DFT results

HSE06 hybrid DFT gives Ba2ZnSb2 (Ibam) a calculated direct gap E_g^dir of 1.02 eV. HSE06 hybrid DFT gives orthorhombic KLi2As (Pmmn, No. 59) a calculated direct gap E_g^dir of 1.37 eV. HSE06 hybrid DFT gives rhombohedral MnCO3 (manganese(II) carbonate) (R3, No. 146) a calculated direct gap E_g^dir of 5.51 eV and a volumetric mass density of 3.64 g/cm3. Measurements on MnCO3 (rhombohedral, R-3c) find a density of 3.7 g/cm³ (single crystal). HSE06 hybrid DFT gives tetragonal PbF4 (lead tetrafluoride) (I4/mmm, No. 139) a calculated direct gap E_g^dir of 4.27 eV. HSE06 hybrid DFT predicts that KAsS2 (P212121) has a calculated direct gap E_g^dir of 2.69 eV. DFT (PBE) gives tetragonal Rb2TaF7 (P-4m2, No. 115) a calculated direct gap E_g^dir of 5.59 eV. r2SCAN0 predicts that cubic RbMgAlF6 (F-43m, No. 216) has a calculated direct gap E_g^dir of 11.19 eV and a volumetric mass density of 3.65 g/cm3. HSE06 hybrid DFT gives hexagonal SbCl5 (antimony pentachloride) (P63/mmc, No. 194) a calculated direct gap E_g^dir of 2.66 eV. HSE06 hybrid DFT predicts that hexagonal Sr3GaN3 (P63/m, No. 176) has a calculated direct gap E_g^dir of 1.55 eV, a volumetric mass density of 4.65 g/cm3 and an E_hull (compound itself excluded from the hull) of -21 meV atom⁻¹. In experiments on it, the density is 4.616 g/cm³ (hexagonal, 235 K, X-ray density). r2SCAN+rVV10 gives monoclinic ThGeF8 (P21/m, No. 11) a calculated direct gap E_g^dir of 7.05 eV. HSE06 hybrid DFT gives triclinic LaAcCl6 (P-1, No. 2) a calculated direct gap E_g^dir of 5.97 eV. HSE06 hybrid DFT gives tetragonal Cs2HgNiCl6 (I4/mmm, No. 139) a calculated direct gap E_g^dir of 2.66 eV. HSE06 hybrid DFT predicts that Na3MgAsS (P21/m) has a calculated direct gap E_g^dir of 1.68 eV. r2SCAN+U+rVV10 predicts that monoclinic perovskite bismuth manganite (C2/c, No. 15) has a calculated direct gap E_g^dir of 0.24 eV. As measured, it has a band gap of 0.9 eV (monoclinic distorted perovskite, powder, soft X-ray emission and absorption). HSE06 hybrid DFT predicts that Zr2N2S (P63/mmc) has a calculated direct gap E_g^dir of 2.62 eV, a volumetric mass density of 5.59 g/cm3 and an E_hull (compound itself excluded from the hull) of -177 meV atom⁻¹. r2SCAN+U predicts that orthorhombic BeNiMnO4 (Pnma, No. 62) has a calculated direct gap E_g^dir of 1.27 eV.